We ran HSE06 on Rb₂KI₃ (space group #164) and found that its calculated band gap is 4.80 eV.
When In₂Al₂P₃As (space group #115) is calculated with HSE12s, the lowest optical phonon at the zone centre (negative if imaginary) is 57.48 cm⁻¹.
We ran PET-OMat-S (machine-learned potential) on PtMn (space group R-3m) (remark: not the ground state) and found that its volume is 13.4 Å³ per atom. When PtMn (P4/mmm) is measured, the volume is 14.66 Å³/atom (diffraction).
We ran r²SCAN-L on VAl (space group Cmcm) and found that its formation energy is -0.18 eV per atom.
We ran r2SCAN on strontium hexafluorogermanate (SrGeF₆) (space group #225) (-1.2% biaxial strain in the (111) plane) and found that its energy relative to the unstrained cell is 0.574 meV/atom and its mean in-plane stress, positive in tension is -0.409 GPa.
When Hf₂NbTe₆ (space group #162) is calculated with LDA (remark: doubtful: it includes the strain energy of another functional's geometry), the formation energy is -0.64 eV per atom.
When CdHgS2 (space group Cm) (on the lattice of MgHgS2) is calculated with HSE06, the calculated smallest direct gap is 1.301 eV.
When CdHOBr (space group #186) (+4.5% biaxial strain in the (0001) plane) is calculated with SevenNet-0+D3(BJ) (machine-learned potential), the volume is 16.8 Å³ per atom.
We ran PBEsol on VGaFe2 (space group P4/mmm) and found that its formation energy is -0.29 eV per atom.
When CsRhS₂ (space group #166) is calculated with r2SCAN, the calculated band gap is 1.25 eV.
When Sn₃Si₇ (space group #119) (-1.5% biaxial strain in the (001) plane, other dimensions held) is calculated with r2SCAN, the lowest optical phonon at the zone centre (negative if imaginary) is 33.10 cm⁻¹.
We ran r2SCAN on MnGa₄ (space group #229) (-1% biaxial strain in the (111) plane) and found that its lattice constant a is 5.543 Å, its density is 6.511 g/cm³, its mean distance to the nearest neighbour is 2.399 Å, its shortest distance from Ga to its first shell of neighbours is 2.392 Å, its longest distance from Ga to its first shell of neighbours is 2.423 Å and its strain normal to the (111) plane is 0.451 %. In the lab, unstrained MnGa4 (cubic PtHg4 type, Im-3m) shows a = 5.596 Å (300 K, powder X-ray diffraction).
When NaLa₂CsTe₄ (space group #10) is calculated with PBEsol, the formation energy is -1.37 eV per atom.
We ran PET-OMat-S (machine-learned potential) on Cu₈Co (space group #139) (on the lattice of Cu8Al) and found that its lowest optical phonon at the zone centre (negative if imaginary) is 136.8 cm⁻¹.
When MgZn₂S₂Se (space group #44) is calculated with SCAN+rVV10, the formation energy is -1.12 eV per atom.
When Mo₃Co (space group #65) is calculated with r2SCAN, the density is 10.12 g/cm³, the mean distance to the nearest neighbour is 2.531 Å, the lattice constant a is 3.284 Å, the lattice constant b is 4.182 Å, the lattice constant c is 8.285 Å and the mean distance from the Co site to its 14 nearest neighbours is 2.741 Å.
When Fe3Ge (space group Fm-3m) (-2.4% uniaxial strain along [111]) is calculated with MACE-MPA-0 (machine-learned potential), the energy relative to the unstrained cell is 6.794 meV/atom and the uniaxial stress, positive in tension is -7.782 GPa.
When HfTiN₂S (space group #107) (-1% biaxial strain in the (001) plane) is calculated with HSE06, the calculated smallest direct gap is 1.753 eV.
When In₅N₂AsSb₂ (space group #8) is calculated with r2SCAN, the lowest optical phonon at the zone centre (negative if imaginary) is 39.83 cm⁻¹.
When ZrTi2Ni3Si3 (space group P3m1) (+1.5% biaxial strain in the (0001) plane) is calculated with PBEsol (remark: doubtful), the static dielectric constant is 27.6.
When ScTiP2 (space group R-3m) is calculated with RPA@r²SCAN, the formation energy is -1.37 eV per atom.
When Zr4IrCu (space group Cmmm) is calculated with MACE-MPA-0 (machine-learned potential), the formation energy is -0.39 eV per atom.
When HgGaAlTe₂Se₂ (space group #5) is calculated with PET-OMAD-S+D3(BJ) (machine-learned potential), the volume is 27.0 Å³ per atom.
We ran SevenNet-l3i5 (machine-learned potential) on Cu₂HgSiSeS₂Te (space group #8) (-1.5% uniaxial strain along [100]) and found that its energy relative to the unstrained cell is 1.220 meV/atom and its uniaxial stress, positive in tension is -1.141 GPa.
We ran rVV10 on SnSiSe₃ (space group #14) and found that its calculated band gap is 1.39 eV.
We ran r2SCAN on ScHfN (space group #187) and found that its resistivity times mean free path, ρλ (along c) is 32.21 10⁻¹⁶ Ω m².
When Cu₂SiS₃ (space group #36) (+1.5% biaxial strain in the (010) plane) is calculated with HSE06, the calculated band gap is 2.34 eV. In experiments on unstrained Cu2SiS3 (Cc), the band gap is 2.56 eV (powder).
We ran r2SCAN on K2PbSnCl6 (space group R3) and found that its lowest optical phonon at the zone centre (negative if imaginary) is 52.44 cm⁻¹, its mean electronic relative permittivity is 3.280, its long-wavelength refractive index (mean over directions) is 1.811 and its birefringence (extraordinary less ordinary index) is -0.031.
We ran HSE06 on CaAg2Ga (space group R-3m) and found that its formation energy is -0.25 eV per atom.
When monoclinic nickel(II) tungstate (+3% biaxial strain in the (100) plane) is calculated with r²SCAN+rVV10 (remark: not the ground state), the magnetic moment is 0.33 μB per atom.
We ran HSE06 on TiMnCoGe (space group #216) and found that its volume is 11.9 Å³ per atom.
When SrZn2Bi2 (space group P-3m1) is calculated with HSE12s, the elastic Debye temperature is 160.9 K.